Computed values

PET-MAD-S 1.6 (machine-learned potential) predicts that Rb3CuO2 in P2_1/c (under +2.25% shear between [100] and [010]) has a strain energy of 0.449 meV/atom and a shearing stress (τ) of 0.273 GPa. PW91 gives YSc3O6 in R3 (uniaxial strain ∥ [0001]: +2.4%, transverse dimensions constant) a calculated direct gap E_g,dir of 4.324 eV. PBE+D3(BJ) predicts that TaMoSe4 in P-6m2 (under biaxial strain of +2% in the (0001) plane) has a mean atomic volume of 21 Å³/atom. DFT-PBE predicts that TaNbN in P4/nmm (-0.8% uniaxial strain parallel to [110]) has an electronic density of states near the Fermi level (within about 0.2 eV) of 0.550 states/eV per atom. MS2 predicts that HfWN2 in P-6 (remark: doubtful: it includes the strain energy of another functional's geometry) has a formation energy of -1.1 eV per atom. DFT-PBE gives MgCu2O4 in I4_1/a an effective mass of electrons of 2.42 m₀. GFN1-xTB (tight binding) predicts that NbMoS2Se2 in P-6m2 ((0001)-plane biaxial strain: +3%, cell clamped out of plane) (remark: doubtful: it relaxed to a cell whose proportions differ from the given one's by over 8%) has an electronic density of states near the Fermi level (within about 0.2 eV) of 0.870 states/eV per atom, a strain energy of 14.96 meV/atom and a mean in-plane stress (negative in compression) of 4.186 GPa. DFT (LDA) predicts that a sheet of In2TeSe (-2% uniaxial strain in its plane, at right angles to a shortest lattice vector) (remark: doubtful) has an electron affinity χ of 4.3 eV. In experiments on SiS2 (I-42d), the volume is 21.34 Å³/atom (diffraction). DFT (r2SCAN) gives SiS2 in P6_222 a mean atomic volume of 26 Å³/atom. rSCAN predicts that BaSrHf2O6 in Fm-3m (remark: doubtful) has a directionally averaged hole effective mass (harmonic mean) of 1.241 m₀. DFT-PBEsol gives rock-salt GaAs in Fm-3m (remark: doubtful) an energy relative to zinc blende of 247.4 meV/atom. DFT-PBEsol gives Sc4InN5 in Immm a mean atomic volume of 11 Å³/atom. DFT (r2SCAN) predicts that vacancy-ordered double perovskite Cs2TeCl6 (under biaxial strain of +1% in the (001) plane) has an effective mass of electrons of 0.69 m₀. rev-vdW-DF2 predicts that WMoSe4 in P-6m2 has a mean atomic volume of 21 Å³/atom. mBJ gives YIn4N5 in I4/m (under biaxial strain of -0.75% in the (001) plane) an effective mass of electrons of 0.18 m₀. DFT (LDA) predicts that CrS2 in Fd-3m (under biaxial strain of +3% in the (001) plane) has a total magnetic moment per atom of 0.7 Bohr magnetons per atom.